Computed values

optPBE-vdW run on tetragonal gadolinium cuprate (Gd2CuO4) in I4/mmm, tetragonal, (100) slab, t_film = 7.7 Å finished: density of states within about 0.2 eV of the Fermi level = 0.384 states/eV per atom, spin polarisation near the Fermi level = 12.13 %, largest spin moment on one atom = 6.757 μB
r2SCAN run on Y2AgZn3Ga4 in P-4m2, In substituting for Zn (4-fold site), 1 in 12 finished: substitution energy = 0.0 eV
r2SCAN run on A15 Mo3Si in Pm-3n, Fe substituting for Si, 1 in 8 finished: density of states within about 0.4 eV of the Fermi level = 0.495 states/eV per atom, spin polarisation near the Fermi level = -7.90 %, net spin moment of the cell = 3.232 μB, largest spin moment on one atom = 2.929 μB
r2SCAN run on Hf2Pt3Ni3 in P63/mmc, neutral Pt vacancy, 48-atom cell finished: mean outward shift of the defect site's first shell of neighbours = -0.044 Å, largest shift of a host atom = 0.154 Å
HSE06 run on rhombohedral Ba2La2ZnW2O12 in R-3, rhombohedral, neutral lanthanum interstitial (La_i), simulation box of 38 atoms finished: theoretical widest gap near the Fermi level = 2.471 eV, theoretical gap between filled and empty levels = 1.129 eV, net spin moment of the cell = 1 μB, largest spin moment on one atom = 0.269 μB; vs lab value: undoped Ba2La2ZnW2O12 (R-3): band gap 3.75 eV (powder, diffuse reflectance)
MACE-MPA-0 (machine-learned potential) run on tetragonal lithium magnesium titanium oxide (Li2MgTiO4) in I-4m2, tetragonal, (100) slab, t_film = 10.1 Å finished: surface energy = 0.6 J/m2
DD-r2SCANH run on rhombohedral Be2Zn3S3Se2 in R3m, rhombohedral, neutral missing beryllium atom (v_Be) (next to 3 S and 1 Se), simulation box of 40 atoms finished: theoretical widest gap near the Fermi level = 3.044 eV, theoretical gap between filled and empty levels = 0.044 eV, net spin moment of the cell = 2 μB, largest spin moment on one atom = 0.297 μB
PBEsol run on trigonal Cd4Zn4S5Te3 in P3m1, trigonal, neutral missing sulfur atom (v_S) (site 1 of 5), 48-atom cell, μi = μi(pure element) finished: defect formation energy = 2.9 eV
r2SCAN run on orthorhombic intermetallic Sr4Au6AlGa in Fmm2, orthorhombic finished: volume = 25 Å³/atom
r2SCAN run on orthorhombic zirconium rhodium copper silicide (ZrRhCuSi2) in F222, orthorhombic finished: density of states within about 0.4 eV of the Fermi level = 0.458 states/eV per atom
r2SCAN run on orthorhombic copper nickel oxide (CuNi3O4) in Fmmm, orthorhombic finished: mean distance from Ni to its 4 nearest neighbours = 1.866 Å
r2SCAN+SOC run on BaAu2AgGa in I-4m2, neutral Au vacancy, 25-atom cell finished: density of states within about 0.4 eV of the Fermi level = 0.442 states/eV per atom
optB86b-vdW run on tetragonal lanthanum palladium selenide (LaPd4Se2) in P4_2/mnm, tetragonal finished: density of states within about 0.4 eV of the Fermi level = 0.503 states/eV per atom
HSE06 run on La2FeCoO6 in R-3, (11-20) surface, 5.4 Å film finished: electron affinity = 3.5 eV
optPBE-vdW run on hexagonal potassium zinc antimonide (KZnSb) in P-6m2, hexagonal, (11-20) slab, t_film = 11.2 Å (remark: doubtful: it includes the strain energy of another functional's geometry) finished: surface energy = 0.5 J/m2
SOGGA11 run on orthorhombic indium copper oxide (InCu3O2) in Pccm, orthorhombic, neutral missing oxygen atom (v_O), simulation box of 24 atoms finished: density of states within about 0.4 eV of the Fermi level = 0.240 states/eV per atom